With HSE06 hybrid DFT, we obtain for Ru5Ge in P-3m1 an electronic DOS in a window of about ±0.2 eV centered on the Fermi energy of 0.789 states/eV per atom.
With vdW-DF3-opt1, we obtain for AuCuCoSn in P3m1 an electronic DOS in a window of about ±0.2 eV centered on the Fermi energy of 0.624 states/eV per atom and an average Fermi velocity of 3.550 10⁵ m/s.
Calculations on Si2CGe in P3m1 (+2.4% isotropic strain within the (0001) plane) with DFT-LDA yield an electronic DOS in a window of about ±0.2 eV centered on the Fermi energy of 0.193 states/eV per atom, an average Fermi velocity of 4.652 10⁵ m/s, a strain energy per atom of 11.31 meV/atom and an average in-plane stress (tensile positive) of 5.338 GPa.
Calculations on FeNi3 in I4/mmm (on the lattice of FePd3) with PBEsol+SOC yield an electronic DOS in a window of about ±0.2 eV centered on the Fermi energy of 1.312 states/eV per atom, a largest on-site spin moment of 3.113 μ_B and a maximum absolute local orbital moment of 0.080 μ_B. Experimentally, unstrained FeNi3 (Cu3Au type, Pm-3m) has an ordered moment of 2.97 μB (for Fe, ordered, neutron diffraction).
Calculations on cubic BaMoO3 (+1% strain applied along the [001] axis) with GGA-PBEsol yield an electronic DOS in a window of about ±0.2 eV centered on the Fermi energy of 0.369 states/eV per atom, a strain energy per atom of 0.578 meV/atom and a uniaxial stress σ (positive in tension) of 1.816 GPa.
Calculations on TiNbCuAl5 in P4/mmm with DFT-LDA yield an electronic DOS in a window of about ±0.2 eV centered on the Fermi energy of 0.739 states/eV per atom.
Calculations on InAg4Sn in C2/m (lattice parameters set to AuAg4Sn values) with PBEsol+SOC yield an electronic DOS in a window of about ±0.2 eV centered on the Fermi energy of 0.297 states/eV per atom.
With HSE06 hybrid DFT, we obtain for GeTa2C2Sn in I-4m2 an electronic DOS in a window of about ±0.2 eV centered on the Fermi energy of 0.570 states/eV per atom.
Calculations on D03 Fe3Ga with DFT-LDA yield an electronic DOS in a window of about ±0.2 eV centered on the Fermi energy of 0.946 states/eV per atom, an average Fermi velocity of 2.299 10⁵ m/s, a spin polarization around the Fermi energy of -42.38 % and a largest on-site spin moment of 2.406 μ_B. In the lab, it shows an ordered moment of 1.7 μB (for Fe).
With WC, we obtain for A15 V3Pt in Pm-3n (+0.75% strain applied along the [110] axis) an electronic DOS in a window of about ±0.2 eV centered on the Fermi energy of 1.459 states/eV per atom.
Calculations on V4ZnCuC2 in P-6m2 with SOGGA11 yield an electronic DOS in a window of about ±0.2 eV centered on the Fermi energy of 0.791 states/eV per atom.
Calculations on BaAgZn2 in R-3m with HISS+SOC yield an electronic DOS in a window of about ±0.2 eV centered on the Fermi energy of 0.471 states/eV per atom and an average Fermi velocity of 6.917 10⁵ m/s.
Calculations on Sc3As2S in P-3m1 (+3.6% isotropic strain within the (0001) plane) with MS0 yield an electronic DOS in a window of about ±0.2 eV centered on the Fermi energy of 0.312 states/eV per atom, a strain energy per atom of 24.14 meV/atom and an average in-plane stress (tensile positive) of 5.800 GPa.
Calculations on epsilon-Cu3Sn in Pmmn (-2.4% biaxial strain in the (010) plane) with PBEsol+D3(BJ) yield an electronic DOS in a window of about ±0.2 eV centered on the Fermi energy of 0.248 states/eV per atom.
Calculations on Mn2Fe in C2/c with r2SCAN meta-GGA yield an electronic DOS in a window of about ±0.2 eV centered on the Fermi energy of 1.004 states/eV per atom, a shear modulus (VRH average) of 160.6 GPa, an E_VRH of 411.7 GPa, a Voigt-Reuss-Hill Poisson ratio ν_VRH of 0.282, a longitudinal acoustic velocity (polycrystalline average) of 7.673 km/s and an isotropic aggregate VS of 4.228 km/s.
With rVV10, we obtain for VS2 (vanadium disulfide) in R3m (-1.2% strain applied along the [1-100] axis) an electronic DOS in a window of about ±0.2 eV centered on the Fermi energy of 0.477 states/eV per atom, an average Fermi velocity of 1.612 10⁵ m/s, a spin polarization around the Fermi energy of -59.94 %, a largest on-site spin moment of 0.776 μ_B, a strain energy per atom of 1.129 meV/atom and a uniaxial stress σ (positive in tension) of -1.795 GPa.